Simulation summary

Compound; Symmetry; Theory; Result; observed
Co-Mn-Sn compound Co2MnSn; Fm-3m; GGA-PBEsol; unit-cell edge length a 5.900 Å; a = 5.985 Å (D0_3)
rock-salt RbF; Fm-3m; r2SCANh; theoretical bandgap energy 7.35 eV; band gap = 10.3 eV